- CuAu (space group Pmma, no. 51): r2SCAN volume 14.6 Å³/atom [lab value: CuAu (P4/mmm): volume = 14.39 Å³/atom (diffraction)]
- delafossite CuAlO2 (space group R-3m, no. 166), under uniaxial strain of +1% in the [0001] direction: PET-OMat-S (machine-learned potential) volume 10.3 Å³/atom [lab value: unstrained CuAlO2 (R-3m): volume = 10.04 Å³/atom (diffraction)]
- Ta2HfNbC2 (space group P-1, no. 2): HSE06 volume 14.4 Å³/atom
- ScTaO4 (space group P21/c, no. 14): PET-OMAD-S (machine-learned potential) volume 11.8 Å³/atom
- BaP3 (space group C2/m), +3% biaxial strain in the (100) plane: PBEsol volume 24.7 Å³/atom
- Sr2Au3Ge (space group R-3m, no. 166): r2SCAN volume 22.7 Å³/atom
- Si2S3O (space group C2): PBEsol volume 20.2 Å³/atom
- RbMoSeO6 (space group P312), +2% uniaxial strain along [11-20]: PET-OMat-S (machine-learned potential) volume 16.5 Å³/atom
- ZrTi3Au4 (space group P4mm, no. 99): r2SCAN volume 17.6 Å³/atom
- LuMgNO (space group P4/mmm), +1% biaxial strain in the (110) plane: r2SCAN volume 12.0 Å³/atom
- Hf2ZrIr6Pt3 (space group C2/m, no. 12), +1.5% (001) biaxial strain: PET-OMat-S (machine-learned potential) volume 16.2 Å³/atom
- WMoIrCo (space group Pmmm): SevenNet-l3i5 (machine-learned potential) volume 14.3 Å³/atom
- Ba2TlTaO6 (space group Fm-3m, no. 225): r2SCAN volume 15.0 Å³/atom
- Li2BaP2 (space group I4/mmm, no. 139): HSE06 volume 19.7 Å³/atom
- HfGe3S2Se6 (space group Pm, no. 6): BEEF-vdW volume 26.0 Å³/atom
- NiCuTe (space group F-43m, no. 216), P = 10 GPa: r2SCAN volume 15.3 Å³/atom
- HfTiCoNi (space group Amm2): r2SCAN+rVV10 volume 14.4 Å³/atom
- YRhSe (space group F-43m): rSCAN volume 20.8 Å³/atom
- CaLuRh2 (space group P4/mmm, no. 123): PET-OMat-S (machine-learned potential) volume 19.5 Å³/atom
- Y2Ni3P4 (space group P-4m2, no. 115): r2SCAN volume 15.1 Å³/atom
- Al3BP3Sb (space group P3m1, no. 156): HSE06 volume 20.2 Å³/atom
- InS (space group Pnnm, no. 58), -3% (010) biaxial strain: PET-MAD-S 1.6 (machine-learned potential) volume 23.5 Å³/atom [lab value: unstrained InS (Pnnm): volume = 23.29 Å³/atom (diffraction)]
- Cd2SrWO6 (space group C2/m): r2SCAN volume 13.8 Å³/atom
- CsIBr6 (space group R-3m): SevenNet-l3i5 (machine-learned potential) volume 43.7 Å³/atom
- Zr2N (space group P42/mnm): LAK volume 16.7 Å³/atom
- TaAl (space group P63/mmc): PBEsol volume 16.8 Å³/atom
- SrP (space group C2/m, no. 12): SOGGA volume 29.7 Å³/atom [lab value: SrP (P-62m): volume = 28.14 Å³/atom (diffraction)]
- ZrTi3O2S2 (space group P3m1): HSE06 volume 12.6 Å³/atom
- Ga4AlAs5 (space group I-4, no. 82): PET-OMAD-S (machine-learned potential) volume 22.8 Å³/atom
- HfPdCuIn (space group Imm2, no. 44): PBEsol volume 16.5 Å³/atom
- Nb2Si (space group P63/mmc, no. 194): PBEsol volume 15.9 Å³/atom
- Ca2AgSn (space group Fm-3m, no. 225): r2SCAN volume 26.6 Å³/atom